{"formula": "tetragonal CdZnS2 (cadmium zinc sulfide)", "sg": "P-4m2, No. 115", "case": "+2.4% biaxial strain in the (001) plane", "xc": "Stillinger-Weber (force field)", "remark": "without LO-TO splitting", "highest-frequency Γ mode without LO–TO splitting [cm^-1]": 436}
{"formula": "delta-WC", "xc": "SevenNet-0 (machine-learned potential)", "remark": "without LO-TO splitting", "highest-frequency Γ mode without LO–TO splitting [cm^-1]": 467}
{"formula": "α-Li2O", "case": "+0.75% shear strain between [001] and [110]", "xc": "PET-OMat-S (machine-learned potential)", "remark": "without LO-TO splitting", "highest-frequency Γ mode without LO–TO splitting [cm^-1]": 527, "lab value": "unstrained Li2O (antifluorite, Fm-3m): highest zone-centre phonon 520 cm⁻¹ (powder, Raman spectroscopy)"}
{"formula": "NbMo2Al", "sg": "P4/mmm", "xc": "SevenNet-0 (machine-learned potential)", "remark": "doubtful: it relaxed to a cell whose proportions differ from the given one's by over 8%; without LO-TO splitting", "highest-frequency Γ mode without LO–TO splitting [cm^-1]": 264}
{"formula": "tetragonal YPS4", "sg": "I-4, No. 82", "xc": "PET-MAD-S 1.6 (machine-learned potential)", "remark": "without LO-TO splitting", "highest-frequency Γ mode without LO–TO splitting [cm^-1]": 554}
{"formula": "fluorite-type NbH2", "sg": "Fm-3m", "case": "+1.2% uniaxial strain along [001]", "xc": "PET-OMat-S (machine-learned potential)", "remark": "without LO-TO splitting", "highest-frequency Γ mode without LO–TO splitting [cm^-1]": 1286}
{"formula": "B20 CoSi", "sg": "P2_13, No. 198", "xc": "DFT-PBE", "remark": "without LO-TO splitting", "highest-frequency Γ mode without LO–TO splitting [cm^-1]": 423, "lab value": "highest zone-centre phonon 423.4 cm⁻¹ (B20 cubic, single crystal, 40 K, inelastic neutron scattering)"}
{"formula": "TiCl2", "sg": "Fm-3m", "xc": "DFT-PBEsol", "remark": "without LO-TO splitting", "highest-frequency Γ mode without LO–TO splitting [cm^-1]": 256}
{"formula": "Cs2AgInCl6 double perovskite", "sg": "Fm-3m", "xc": "DFT-PBEsol", "remark": "without LO-TO splitting", "highest-frequency Γ mode without LO–TO splitting [cm^-1]": 276, "lab value": "highest zone-centre phonon 298 cm⁻¹ (powder, Raman spectroscopy)"}
{"formula": "cubic SrF2", "sg": "Fm-3m, No. 225", "xc": "PET-OMAD-S (machine-learned potential)", "remark": "without LO-TO splitting", "highest-frequency Γ mode without LO–TO splitting [cm^-1]": 280, "lab value": "highest zone-centre phonon 383 cm⁻¹ (fluorite, 300 K)"}
{"formula": "hexagonal W2MoC3 (tungsten molybdenum carbide)", "sg": "P-6m2, No. 187", "xc": "DFT-PBEsol", "remark": "without LO-TO splitting", "highest-frequency Γ mode without LO–TO splitting [cm^-1]": 733}
{"formula": "tetragonal VTi2CN2", "sg": "I4/mmm, No. 139", "xc": "PET-OMat-S (machine-learned potential)", "remark": "without LO-TO splitting", "highest-frequency Γ mode without LO–TO splitting [cm^-1]": 660}
{"formula": "zinc blende AlP", "sg": "F-43m, No. 216", "case": "+0.75% shear strain between [001] and [110]", "xc": "DFT-PBEsol", "remark": "without LO-TO splitting", "highest-frequency Γ mode without LO–TO splitting [cm^-1]": 436, "lab value": "unstrained AlP (sphalerite, F-43m): zone-centre TO phonon 439 cm⁻¹ (298 K)"}
{"formula": "SrCdGe", "sg": "P-6m2", "xc": "DFT-PBEsol", "remark": "without LO-TO splitting", "highest-frequency Γ mode without LO–TO splitting [cm^-1]": 196}
{"formula": "tetragonal In2AlN3 (indium aluminum nitride)", "sg": "I-4m2, No. 119", "case": "+1.2% uniaxial strain along [001]", "xc": "DFT-PBEsol", "remark": "without LO-TO splitting", "highest-frequency Γ mode without LO–TO splitting [cm^-1]": 648}
{"formula": "Heusler InAg2Y", "xc": "DFT-PBEsol", "remark": "without LO-TO splitting", "highest-frequency Γ mode without LO–TO splitting [cm^-1]": 164}
{"formula": "orthorhombic ZrTi2C3 (zirconium titanium carbide)", "sg": "Immm, No. 71", "xc": "DFT-PBEsol", "remark": "without LO-TO splitting", "highest-frequency Γ mode without LO–TO splitting [cm^-1]": 665}
{"formula": "L1₁-ordered CuPt", "case": "+3% biaxial strain in the (0001) plane", "xc": "MEAM (force field)", "remark": "without LO-TO splitting", "highest-frequency Γ mode without LO–TO splitting [cm^-1]": 181}
{"formula": "tetragonal HfZr2CN2", "sg": "I4/mmm, No. 139", "xc": "DFT-r2SCAN", "remark": "without LO-TO splitting", "highest-frequency Γ mode without LO–TO splitting [cm^-1]": 558}
{"formula": "AlB2-type ZrB2", "sg": "P6/mmm", "xc": "DFT-PBEsol", "remark": "without LO-TO splitting", "highest-frequency Γ mode without LO–TO splitting [cm^-1]": 788}
{"formula": "trigonal Lu2InN3 (lutetium indium nitride)", "sg": "P-3m1, No. 164", "xc": "DFT-PBEsol", "remark": "without LO-TO splitting", "highest-frequency Γ mode without LO–TO splitting [cm^-1]": 579}
{"formula": "trigonal InAuPtSn intermetallic", "sg": "P3m1, No. 156", "xc": "PET-MAD-S 1.6 (machine-learned potential)", "remark": "without LO-TO splitting", "highest-frequency Γ mode without LO–TO splitting [cm^-1]": 168}
{"formula": "tetragonal BeZnS2 (beryllium zinc sulfide)", "sg": "P-4m2, No. 115", "xc": "PET-OMAD-S (machine-learned potential)", "remark": "without LO-TO splitting", "highest-frequency Γ mode without LO–TO splitting [cm^-1]": 571}
{"formula": "cubic BAs", "sg": "F-43m, No. 216", "case": "-1.5% biaxial strain in the (001) plane", "xc": "DFT-PBEsol", "remark": "without LO-TO splitting", "highest-frequency Γ mode without LO–TO splitting [cm^-1]": 707, "lab value": "unstrained BAs (zinc blende, F-43m): highest zone-centre phonon 698 cm⁻¹ (single crystal, 294 K, Raman spectroscopy)"}
{"formula": "β-Sn", "sg": "I41/amd", "case": "at 1.5 GPa", "xc": "DFT-r2SCAN", "remark": "without LO-TO splitting", "highest-frequency Γ mode without LO–TO splitting [cm^-1]": 134, "lab value": "Sn (β-Sn, I41/amd) at ambient pressure: highest zone-centre phonon 132.5 cm⁻¹ (Γ5 mode, neutron scattering)"}
{"formula": "hexagonal ScBaGeH", "sg": "P-6m2, No. 187", "xc": "PET-MAD-S 1.6 (machine-learned potential)", "remark": "without LO-TO splitting", "highest-frequency Γ mode without LO–TO splitting [cm^-1]": 829}
{"formula": "trigonal InAuAgSb (indium gold silver antimonide)", "sg": "P3m1, No. 156", "xc": "DFT-r2SCAN", "remark": "without LO-TO splitting", "highest-frequency Γ mode without LO–TO splitting [cm^-1]": 167}
{"formula": "rock salt CaO", "sg": "Fm-3m, No. 225", "xc": "DFT-PBE", "remark": "without LO-TO splitting", "highest-frequency Γ mode without LO–TO splitting [cm^-1]": 258, "lab value": "highest zone-centre phonon 295 cm⁻¹ (infrared dielectric response)"}
{"formula": "antifluorite K2Te", "xc": "PBEsol+D3(BJ)", "remark": "without LO-TO splitting", "highest-frequency Γ mode without LO–TO splitting [cm^-1]": 121}
{"formula": "cubic TaMo intermetallic", "sg": "Pm-3m, No. 221", "xc": "DFT-PBEsol", "remark": "without LO-TO splitting", "highest-frequency Γ mode without LO–TO splitting [cm^-1]": 229}
{"formula": "WC-type TaN", "xc": "DFT-PBEsol", "remark": "without LO-TO splitting", "highest-frequency Γ mode without LO–TO splitting [cm^-1]": 555}
{"formula": "cubic RhAl3 intermetallic", "sg": "Pm-3m, No. 221", "xc": "PET-OMAD-S (machine-learned potential)", "remark": "without LO-TO splitting", "highest-frequency Γ mode without LO–TO splitting [cm^-1]": 377}